formula  symmetry  system  method  remark  result  measured
ordered Mg₀.₂₅Cd₀.₇₅  Pmmn  -  PET-MAD-S 1.6 (machine-learned potential)  -  volume per atom 21 A^3/atom  Mg0.25Cd0.75 (P63/mmc): volume 21.22 Å³/atom (diffraction)
Mn₂Fe₅Co  Imm2  -  MACE-MPA-0 (machine-learned potential)  -  ΔEf 0.1 eV per atom  -
SrGeSe2  Pmc21  -  r2SCAN meta-GGA  -  hole effective mass mh* harmonically averaged over directions 0.397 m₀  -
Rh₅Ni₂  I4/mmm  -  DFT (PBEsol)  doubtful  magnetization M 0.1 μ_B/atom  -
AgZnBi  Cmcm  -  r²SCAN+rVV10  -  density ρ 9.511 g/cm³; mean nearest-neighbour distance 2.778 Å; a 3.268 Å; b lattice parameter 19.48 Å; unit-cell edge length c 4.194 Å; mean distance d_avg of the 12 nearest atoms from the Ag site 2.887 Å  -
TaNb₂MoS₈  Pmm2  -  rev-vdW-DF2  -  volume per atom 19 A^3/atom  -
La₂Pt₃Hg₃  Amm2  -  r2SCAN meta-GGA  -  electronic DOS in a window of about ±0.2 eV centered on the Fermi energy 0.480 states/eV per atom  -
Mg3Zn3S5Se  P1  +2.4% uniaxial strain along [100]  DFT (PBEsol)  -  hole effective mass mh* harmonically averaged over directions 0.516 m₀; strain energy Es 2.357 meV/atom; axial stress under uniaxial loading (tensile positive) 1.553 GPa  -
C₆H₁₁NO₅  P1  +1.5% [010] uniaxial strain  DD-r²SCANH  -  calculated lowest direct band-gap energy E_dir 9.376 eV  -
MgSc₂Fe  P4/mmm  ε_biax = -2% in the (001) plane  DFT (PBEsol)  -  frequency of the lowest Γ-point optical mode (negative values denote imaginary frequencies) 126.5 1/cm  -
CaMnSb₂  P4/nmm  ε_biax = -1.5% in the (001) plane  DFT (PBEsol)  -  volume per atom 24 A^3/atom  -
Cu₄Hg₂SiGeS₄Se₄  P1  under 4 GPa pressure  HSE06 hybrid DFT  -  volume per atom 20 A^3/atom  -